GFN1-xTB (tight binding) run on α-gallium sesquioxide, -3.6% biaxial strain in the (10-10) plane finished: cell volume per atom = 10.1 Å3/atom [experiment: unstrained Ga2O3 (C2/m): volume = 10.44 Å³/atom (273 K, diffraction)]
PBEsol run on ordered Ta0.5Nb0.5 (space group #65) finished: cell volume per atom = 17.6 Å3/atom
PBEsol run on BeMg3Se2Te2 (space group #25) finished: cell volume per atom = 26.8 Å3/atom
vdW-DF-cx run on MoV2C2 (space group #166) finished: cell volume per atom = 10.6 Å3/atom
HISS run on Sn3Te2Se (space group R32) finished: cell volume per atom = 30.2 Å3/atom
SOGGA run on SnZrCl6 (space group R-3), +1.6% uniaxial strain along [0001] finished: cell volume per atom = 27.1 Å3/atom
PBEsol+D3(BJ) run on ZnCdSn3O8 (space group Cm), +0.5% uniaxial strain along [010] finished: cell volume per atom = 13.0 Å3/atom
PBEsol run on AgPd2Sn (space group P4mm) finished: cell volume per atom = 16.9 Å3/atom
r²SCAN run on Fe7Al2 (space group #164) finished: cell volume per atom = 12.0 Å3/atom
PBEsol run on In2B3As2Sb3 (space group #44) finished: cell volume per atom = 21.6 Å3/atom
optB86b-vdW run on AgAlSnS4 (space group #82) finished: cell volume per atom = 23.6 Å3/atom
r²SCAN+rVV10 run on Ba2ZrSnO6 (space group Fm-3m), at 4.5 GPa finished: cell volume per atom = 14.0 Å3/atom
PBEsol run on CuAu-type copper indium disulfide, -0.5% biaxial strain in the (001) plane finished: cell volume per atom = 20.7 Å3/atom [experiment: unstrained CuInS2 (I-42d): volume = 21.04 Å³/atom (diffraction)]
PBEsol run on B-ditantalum pentoxide finished: cell volume per atom = 12.0 Å3/atom [experiment: Ta2O5 (Pmmm): volume = 12.73 Å³/atom (diffraction)]
optPBE-vdW run on Rb2BiSbO4 (space group C2), -3% uniaxial strain along [100] finished: cell volume per atom = 21.5 Å3/atom
MACE-MPA-0 (machine-learned potential) run on Zr2Pd3Ag (space group #99) finished: cell volume per atom = 18.2 Å3/atom